First-principles data

| Compound | Symmetry | System | expt. | Theory | Result |
|---|---|---|---|---|---|
| hafnium tin oxide (HfSnO₄) | Cmmm | -0.5% (001) biaxial strain | - | GGA-PBEsol | largest Hf–ligand distance in the first coordination shell 2.083 Å; perpendicular strain ε⊥ along the (001) normal 0.340 % |
| indium gallium oxide (InGa₃O₆) | Cm | +1.2% (100) biaxial strain | - | GGA-PBE | largest O–ligand distance in the first coordination shell 2.185 Å; perpendicular strain ε⊥ along the (100) normal -1.856 % |
| hafnium tin sulfide (HfSnS₄) | P-3m1 | uniaxial [11-20] strain of -0.5% | - | PET-OMat-S+D3(BJ) (machine-learned potential) | cell volume per atom 22.0 A^3/atom |
| AlBAs₂ | P-6m2 | - | - | PBE+D3(BJ) | cell volume per atom 22.4 A^3/atom |
| intermetallic Mg₃FePt₂ | Fd-3m | - | - | GGA-PBE | cell volume per atom 17.3 A^3/atom |
| Sn₂GeSiO₈ | C2/m | - | - | SevenNet-l3i5 (machine-learned potential) | bulk modulus 207 GPa |
| intermetallic YFe₃ | R-3m | uniaxial [0001] strain of -0.75% | unstrained YFe3 (R-3m): ordered moment = 1.77 μB (polycrystal, for Fe, 2 K, mean over Fe sites) | r2SCAN meta-GGA | electronic density of states near the Fermi level (within about 0.4 eV) 0.849 states/eV per atom; spin polarization near the Fermi level -64.19 %; largest on-site spin moment 2.699 μB; strain energy 0.516 meV per atom; longitudinal stress in uniaxial tension (+) or compression (−) -1.346 GPa |
| SnGe2Si3N8 | Pm | +1.2% biaxial strain in the (010) plane | - | GGA-PBE | softest optical mode frequency at q = 0 (negative if unstable) 91.19 1/cm; mean electronic dielectric constant ε∞ 5.065; long-wavelength refractive index n∞ averaged over polarisation directions 2.251 |
| Ti₃Co₃GeSi₂ | P-62m | uniaxial [1-100] strain of -1% | - | MACE-MPA-0 (machine-learned potential) | strain energy 0.681 meV per atom; longitudinal stress in uniaxial tension (+) or compression (−) -1.645 GPa |
| Cs₂Ni₂Cl₃I₃ | Cm | FM | - | r2SCAN meta-GGA | total magnetic moment per atom 0.40 μ_B/atom |
| MoC (molybdenum monocarbide) | Cmcm | - | - | r2SCAN meta-GGA | electronic density of states near the Fermi level (within about 0.2 eV) 0.474 states/eV per atom; Fermi-surface average of vF 6.186 10⁵ m/s |
| Pb₂SbVO₆ | Pmm2 | - | - | revPBE | electronic density of states near the Fermi level (within about 0.2 eV) 0.291 states/eV per atom; spin polarization near the Fermi level 81.16 %; largest on-site spin moment 1.152 μB |